Computed values

CsNpTiTe5 (Pmma, #51)
functional: r2SCAN+rVV10
largest spin magnetic moment in an atom-centered sphere: 3.68 μB

Rb3Mo2Br9 (P63/mmc, #194)
functional: r2SCAN+U+rVV10
largest spin magnetic moment in an atom-centered sphere: 2.22 μB
altermagnetic stabilisation energy, min E_other − min EAM: -3.8 meV per magnetic atom

Tl2PuBr6 (P-31m, #162)
functional: r2SCAN+rVV10
largest spin magnetic moment in an atom-centered sphere: 4.05 μB

Tl2VF5 (C2/c)
functional: r2SCAN+U
largest spin magnetic moment in an atom-centered sphere: 1.52 μB
average spin splitting within 1 eV below the valence band maximum: 0.019 eV
mean spin splitting ⟨ΔEs⟩ of the empty bands (lowest 1 eV): 0.027 eV
altermagnetic stabilisation energy, min E_other − min EAM: 0.0 meV per magnetic atom

UPdGa5 (P4/mmm)
functional: r²SCAN
largest spin magnetic moment in an atom-centered sphere: 2.19 μB
experiment: ordered moment 0.33 μB (single crystal, for U, neutron diffraction)

Mn2VO5 (C2/c, #15)
functional: r2SCAN+U
largest spin magnetic moment in an atom-centered sphere: 4.11 μB
average spin splitting within 1 eV below the valence band maximum: 0.080 eV
mean spin splitting ⟨ΔEs⟩ of the empty bands (lowest 1 eV): 0.091 eV
altermagnetic stabilisation energy, min E_other − min EAM: 3.4 meV per magnetic atom

Sr2MnTaO6 (C2/m, #12)
functional: r2SCAN+U
largest spin magnetic moment in an atom-centered sphere: 3.34 μB

Ca3NpN4 (I4/mmm)
functional: r²SCAN
largest spin magnetic moment in an atom-centered sphere: 1.04 μB

La2Co5Zn5 (Pmmm, #47)
functional: r²SCAN
largest spin magnetic moment in an atom-centered sphere: 1.90 μB

CuInF6 (R-3, #148)
functional: r²SCAN
largest spin magnetic moment in an atom-centered sphere: 1.24 μB

Ba3SrMo2O9 (P-3m1, #164)
functional: r2SCAN+U
largest spin magnetic moment in an atom-centered sphere: 0.48 μB

Ba2NiRhSi2 (P-4m2, #115)
functional: r2SCAN+rVV10
largest spin magnetic moment in an atom-centered sphere: 0.21 μB

CsMn(SCN)3 (P21/c, #14)
functional: r²SCAN
largest spin magnetic moment in an atom-centered sphere: 4.09 μB
altermagnetic stabilisation energy, min E_other − min EAM: -17 meV per magnetic atom

BiVSe2 (C2, #5)
functional: r²SCAN
largest spin magnetic moment in an atom-centered sphere: 1.79 μB
altermagnetic stabilisation energy, min E_other − min EAM: -153 meV per magnetic atom

Sr2YMnS5 (Cmc21, #36)
functional: r²SCAN
largest spin magnetic moment in an atom-centered sphere: 3.44 μB
altermagnetic stabilisation energy, min E_other − min EAM: -36 meV per magnetic atom

Mn2GaCr3Se8 (R-3m)
functional: r²SCAN
largest spin magnetic moment in an atom-centered sphere: 4.22 μB